Computed values

GdLuCu2Se4 in P2_1/m
functional: r2SCAN+rVV10
computed least direct gap: 1.51 eV

YbLuGa4 in Pmma
functional: DFT (r2SCAN)
volume: 19.5 Å³ per atom

YTh2S4 in P4/mmm
functional: DFT (r2SCAN)
formation energy: -2.17 eV per atom

SrCuF4 in I4/mcm
functional: DFT (r2SCAN)
density: 4.45 g/cm³
energy above competing phases: -11 meV/atom
cohesive energy: 4.59 eV/atom

Ca(ClO4)2 in C2/c
functional: r2SCAN+rVV10
net magnetic moment: 0.00 μB per atom

Tl3NbTe4 in I-43m
functional: DFT (r2SCAN)
net magnetic moment: 0.00 μB per atom

YPdAl2 in Cmcm
functional: DFT (r2SCAN)
volume: 19.0 Å³ per atom

Mn2V4O13 in C2/m
functional: r2SCAN+U
largest atomic moment: 4.06 μB
magnetisation: 0.00 T
lead of parallel spins over the best other order: -20 meV per magnetic atom

KAlTe2 in I4/mcm
functional: hybrid DFT (HSE06)
computed least direct gap: 2.55 eV

Cu4TiTe4 in P-43m
functional: DFT (r2SCAN)
net magnetic moment: 0.00 μB per atom

BaTiN2 in P4/nmm
functional: r2SCAN+rVV10
shear modulus: 50 GPa
Young's modulus: 131 GPa

RaMn2Bi2 in P-3m1
functional: DFT (r2SCAN)
volume: 33.6 Å³ per atom

MgCd2Fe3O8 in C2/m, double counting: following, kelvin: 600
functional: PBEsol+DMFT at 600 K, paramagnetic
gap of the paramagnet by DMFT: 1.2 eV
paramagnet's largest lasting local moment along one axis by DMFT: 4.7 μB
largest instantaneous local moment along one axis by DMFT: 4.71 μB

Sr2ScTaO6 in I4/m
functional: DFT (r2SCAN)
net magnetic moment: 0.00 μB per atom

LiLa2FeO6 in R-3
functional: r2SCAN+U
largest atomic moment: 2.65 μB
magnetisation: 0.00 T
lead of parallel spins over the best other order: -9 meV per magnetic atom

Mn2O3 in R-3
functional: DFT-PBE
largest atomic moment: 3.67 μB
magnetisation: 0.00 T
lead of parallel spins over the best other order: -154 meV per magnetic atom
experimental value: Mn2O3 (Pbca): ordered moment = 3.3 μB (for Mn, 2 K, neutron powder diffraction)

Cs2RhOCl5 in Cmcm
functional: r2SCAN+rVV10
largest atomic moment: 0.88 μB
magnetisation: 0.00 T
lead of parallel spins over the best other order: -2 meV per magnetic atom

K2PbCr2O8 in R-3m
functional: DFT (r2SCAN)
density: 4.40 g/cm³
energy above competing phases: -15 meV/atom
cohesive energy: 4.62 eV/atom

TlGaTe2 in I4/mcm
functional: r2SCAN+rVV10
formation energy: -0.44 eV per atom

Ca2CuO3 in Immm, double counting: following, kelvin: 600
functional: PBEsol+DMFT at 600 K
magnetic ions' share of the states at the poorer edge of that gap: 51 %

TlNO2 in Amm2
functional: DFT (r2SCAN)
net magnetic moment: 0.00 μB per atom

BaLaTiMoO6 in C2/c
functional: a learned potential, on a structure that the potential relaxed and DFT didn't
volume by a learned potential, on a structure that it relaxed and DFT didn't: 12.72 Å³ per atom
formation energy by a learned potential, on a structure that it relaxed and DFT didn't: -3.103 eV per atom
energy above rivals by a learned potential, on a structure that it relaxed and DFT didn't: 65 meV per atom

BiF5 in P4bm
functional: r2SCAN+D4
net magnetic moment: 0.00 μB per atom

Ca2La3Fe3O12 in P1
functional: DFT (r2SCAN)
net magnetic moment: 0.00 μB per atom

TlAuSe2 in P4/mbm
functional: r2SCAN+rVV10
density: 8.72 g/cm³
energy above competing phases: -16 meV/atom
cohesive energy: 3.14 eV/atom
states at Fermi level: 0.06 per eV per atom

NaGdF4 in I41/amd
functional: DFT-PBE
density: 5.01 g/cm³
energy above competing phases: -35 meV/atom
cohesive energy: 5.20 eV/atom

LiIrGe in P4/nmm
functional: DFT (r2SCAN)
density: 8.95 g/cm³
energy above competing phases: -35 meV/atom
states at Fermi level: 0.23 per eV per atom

LiNdS2 in R-3m
functional: r2SCAN+rVV10
formation energy: -2.06 eV per atom

Zr5Mn5Si5H3 in Pmmn
functional: DFT (r2SCAN)
density: 6.04 g/cm³
energy above competing phases: 6 meV/atom
cohesive energy: 4.83 eV/atom
states at Fermi level: 0.31 per eV per atom

LiMn3O3F in Amm2
functional: r2SCAN+U
largest atomic moment: 3.97 μB
magnetisation: 0.00 T
lead of parallel spins over the best other order: -158.7 meV per magnetic atom

K2ThCl6 in I4/m
functional: DD-r2SCANH with spin-orbit coupling
excess of the least direct gap over the band gap by DD-r2SCANH: 0.09 eV

IrTeI in P3m1
functional: evGW0 from PBE
least direct gap by evGW0: 1.58 eV